Simulation summary

compound & space group & system & theory & remark & net magnetic moment μ [μB/atom] & experiment \\
\hline
hexagonal Sn6Mn6Mg & No. 191 & magnetic ordering: ferromagnetic & DFT-r2SCAN & - & 1.6 & - \\
trigonal Cr5Ta5N12 & No. 150 & - & DFT-PBEsol & - & 0.3 & - \\
orthorhombic iron(III) tantalate (FeTaO4) & No. 22 & -0.8% [100] uniaxial strain & DFT-PBEsol & - & 0.0 & - \\
hexagonal chromium antimonide (CrSb) & No. 194 & external pressure of 7.5 GPa & DFT-PBEsol & - & 1.2 & - \\
cubic VMg4N4 & No. 215 & AFM, alternating (111) planes & DFT-PBEsol & - & 0.0 & - \\
trigonal CoCr13P6 & No. 156 & - & DFT-PBE & - & 0.0 & - \\
orthorhombic Fe2KSe3 & No. 63 & - & AM05 & - & 0.9 & - \\
L10 PdNi & - & P4/mmm ordering, 67% unlike pairs & DFT (LDA) & - & 0.5 & - \\
NiCoBr4 & - & free-standing 2D crystal, biaxial strain ε∥ = +2.25% & DFT-PBE & - & 0.8 & - \\
CsCl-type iron monoaluminide & - & +2% [001] uniaxial strain & DFT-PBEsol & - & 0.4 & - \\
monoclinic MnBiS3 & No. 12 & (010) in-plane biaxial strain of +0.75% & DFT (LDA) & - & 0.0 & - \\
RbYCr2O6 & P4/mmm & spins ferromagnetic & DFT-HSE06 & - & 0.4 & - \\
orthorhombic SnFe2 & No. 65 & - & BLYP & - & 0.0 & - \\
CuAu-I-type MnPt & - & at 10 GPa, starting from the P4/mmm structure & DFT-PBEsol & - & 2.1 & - \\
rhombohedral copper cobaltite (CuCo2O4) & No. 160 & +1% [0001] uniaxial strain & DFT-PBEsol & - & 0.2 & - \\
rhombohedral FeNi3 & No. 166 & (0001) in-plane biaxial strain of +1.5% & PW91 & - & 1.1 & unstrained FeNi3 (Cu3Au type, Pm-3m): saturation moment per atom = 1.2 μB (ordered, approximate) \\
Gd3AlC & Pm-3m & - & DFT (LDA) & - & 4.2 & - \\
Y12Co6In & Im-3 & - & DFT-PBE & - & 0.0 & - \\
MgGdFe4 & F-43m & - & DFT-PBEsol & not the ground state & 2.4 & - \\
orthorhombic BiFeBr & No. 31 & - & DFT-PBE & - & 0.7 & - \\
tetragonal Ni2PtCo2Fe5 & No. 99 & - & DFT (LDA) & - & 1.9 & - \\
orthorhombic Pt5CoPdMn & No. 25 & - & PW91 & - & 0.9 & - \\
Ni2AlFe & P4/mmm & - & DFT-PBEsol & - & 0.8 & - \\
vanadium disulfide (VS2) & - & free-standing 2D crystal & DFT-r2SCAN & - & 0.3 & - \\
SrMnSb2 & I-4m2 & at 8 GPa & PBEsol0 & - & 0.0 & - \\
monoclinic PbCo4Mn4Si3 & No. 6 & - & DFT-PBE & - & 1.2 & - \\
tetragonal PdCoFe2 & No. 123 & - & DFT-PBEsol & - & 1.8 & - \\
Ni3Pd & Fm-3m & - & DFT-PBEsol & - & 0.5 & Ni0.75Pd0.25 (alloy, Fm-3m): saturation moment per atom = 0.59 μB \\
tetragonal NiLa2SiO6 & No. 123 & - & DFT-PBE & - & 0.1 & - \\
cubic In2NiO4 & No. 227 & - & DFT-PBEsol & - & 0.3 & - \\
orthorhombic NbTiO4 & No. 44 & - & LAK & - & 0.2 & - \\
hexagonal Fe2BaS4 & No. 182 & +1% [11-20] uniaxial strain & DFT-PBEsol & - & 0.0 & - \\